In3Te4 (R-3m), Au substituting for In (site 2 of 2), 1 in 12 by HSE06+D3(BJ) => substitutional energy 1.34 eV
nickel germanide Ni5Ge2 (#66), neutral vacancy on the germanium sublattice, 28-atom cell by DFT (PBEsol) => D(E) averaged from about 0.4 eV below to about 0.4 eV above EF 0.860 states/eV per atom
Cu2ZnSiSe2Te2 (#42) by r2SCAN meta-GGA => computed electronic band gap 0.35 eV
zircon scandium vanadate, substitutional copper on the vanadium site, 1 in 8 by HSE06 hybrid DFT => computed largest spacing between adjacent energy levels near the Fermi level 2.599 eV, computed electronic gap between occupied and empty levels 1.720 eV; vs experiment: undoped ScVO4 (I41/amd): optical gap = 3.49 eV (77 K, lowest band of the luminescence excitation spectrum)
Fr4AuBr3 (Cmmm), neutral Br-on-Au antisite, 32-atom cell by HSE06 hybrid DFT => computed largest spacing between adjacent energy levels near the Fermi level 3.797 eV, computed electronic gap between occupied and empty levels 3.797 eV
Sr4CaTe5 (I4/mmm), (110) surface, 6.6 Å film by DFT (PBEsol) => electron affinity (EA) 2.76 eV
Al6As5Sb (#21), neutral native aluminum interstitial, 24-atom cell by r2SCAN meta-GGA => largest displacement magnitude among host-lattice atoms 0.142 angstrom
yttrium vanadium oxide Y2V2O7 (#227), substitutional molybdenum on the yttrium site, 1 in 8 by HSE06 hybrid DFT => D(E) averaged from about 0.4 eV below to about 0.4 eV above EF 0.028 states/eV per atom, DOS spin polarization near EF 99.95 %, total spin magnetic moment of the cell 11 Bohr magnetons, maximum local spin moment 1.496 Bohr magnetons